DFT results

Q: What does PBE0-1/3 give for GaBAs2 in P-4m2 (at a pressure of 12 GPa)?
A: The calculated band gap is 2.13 eV.

As measured, unstrained Mn3Ge (phase not stated) has a band gap of 0 eV (a metal, no gap).
Q: What does DFT (r2SCAN) give for hexagonal Mn3Ge in P63/mmc (+2.4% biaxial strain in the (11-20) plane)?
A: The calculated band gap is 0.00 eV.

Q: What does hybrid DFT (HSE06) give for TlMgO6I in P312 (at a pressure of 12 GPa)?
A: The calculated band gap is 2.63 eV.

As measured, unstrained In2O3 (Ia-3) has an optical gap of 3.7 eV (roughly, the onset of strong absorption, above a weak onset, at an unstated temperature).
Q: What does optB88-vdW give for In2O3 in Pbcn (under biaxial strain of +3% in the (010) plane, other dimensions fixed)?
A: The calculated band gap is 0.63 eV.

Task: estimate the hybrid DFT (HSE06) result for AgPtZn2 in P4/mmm.
Answer: calculated band gap 0.00 eV

Q: What does DFT (r2SCAN) give for AgCsSi2 in P42/mmc?
A: The calculated band gap is 0.88 eV.

Task: estimate the DFT (r2SCAN) result for Rh3InBa2O8 in R3m.
Answer: calculated band gap 1.66 eV

Task: estimate the SCAN result for In2Cu2STeSe2 in C2.
Answer: calculated band gap 0.17 eV

Task: estimate the GW (G₀W₀@r2SCAN) result for PtBa2Se in R-3m.
Answer: calculated band gap 2.41 eV

Q: What does HSEsol give for Sr4PBiO in I4mm?
A: The calculated band gap is 1.65 eV.

Q: What does SOGGA give for Al2ZnCuLa in I-4m2?
A: The calculated band gap is 0.00 eV.

Q: What does hybrid DFT (HSE06) give for CuPdTi in I4mm (cell parameters taken from HfPdCu)?
A: The calculated band gap is 0.00 eV.

Q: What does hybrid DFT (HSE06) give for GaAlN2 in P4/nmm (superlattice, 2/2 stacking)?
A: The calculated band gap is 3.39 eV.

In experiments on unstrained Al4C3 (R-3m), the band gap is 2.3 eV (single crystal, optical absorption).
Q: What does r2SCAN+rVV10 give for rhombohedral Al4C3 ((11-20) in-plane biaxial strain of +1.5%)?
A: The calculated band gap is 1.53 eV.

Q: What does PBEsol+D3+SOC give for In3AgAs2S2 in P-4m2 (at a pressure of 1.5 GPa)?
A: The calculated band gap is 0.00 eV.

Experimentally, SnAu (B8_1, P63/mmc) has a band gap of 0 eV (a metal, no gap).
Q: What does DFT (PBEsol) give for SnAu in P-6m2?
A: The calculated band gap is 0.00 eV.

Q: What does DFT (PBEsol) give for Al3InP3As in Pmm2 (at a pressure of 1.5 GPa)?
A: The calculated band gap is 1.24 eV.

Task: estimate the DD-r2SCANH result for SrLa2SnO6 in R3.
Answer: calculated band gap 6.21 eV

In experiments on HfSe2 (P-3m1), the band gap is 1.13 eV.
Q: What does hybrid DFT (HSE06) give for CdI2-type HfSe2?
A: The calculated band gap is 1.17 eV.

Q: What does DFT (PBEsol) give for SnSi2Ge3 in I-4m2 ([001] axis strained uniaxially by -2%) (remark: doubtful: the gap is so narrow that the bands may be crossed or inverted)?
A: The calculated band gap is 0.06 eV.

Task: estimate the rMGGAC result for SrNaAs in F-43m.
Answer: calculated band gap 2.34 eV

Q: What does SCAN give for half-Heusler TiPtGe in F-43m (at 5 GPa)?
A: The calculated band gap is 1.21 eV.

Q: What does vdW-DF-C09 give for RhRuBa2Ge2 in P-4m2?
A: The calculated band gap is 0.00 eV.

In experiments on ZnCd2Se3 (alloy, P63mc), the band gap is 1.99 eV (295 K, photoluminescence).
Task: estimate the CAM-B3LYP result for ZnCd2Se3 in Imm2.
Answer: calculated band gap 4.11 eV

Q: What does GW (G₀W₀@PBE) give for PbCa2Br6 in C2/m ((001) in-plane biaxial strain of +2.4%)?
A: The calculated band gap is 4.92 eV.

Q: What does hybrid DFT (HSE06) give for CaSrBa2O4 in P2/m?
A: The calculated band gap is 3.78 eV.

Q: What does HSEsol give for Al5P4Sb in R3m (-0.5% biaxial strain in the (0001) plane)?
A: The calculated band gap is 0.36 eV.

Task: estimate the DFT (r2SCAN) result for Ga4PAsSb2 in Pmm2 (-0.75% uniaxial strain along [010]).
Answer: calculated band gap 0.37 eV

Q: What does DFT (LDA) give for AlS in R-3m (cell parameters taken from GaS)?
A: The calculated band gap is 1.11 eV.

Q: What does hybrid DFT (HSE06) give for MgZrSc2 in Pmm2?
A: The calculated band gap is 0.00 eV.

Task: estimate the r2SCAN+D3(BJ) result for Hf2NbSe2Te4 in P3m1 (+1% uniaxial strain along [11-20]).
Answer: calculated band gap 0.00 eV

Q: What does hybrid DFT (HSE06) give for Zn3BeSe4 in I-42m?
A: The calculated band gap is 3.00 eV.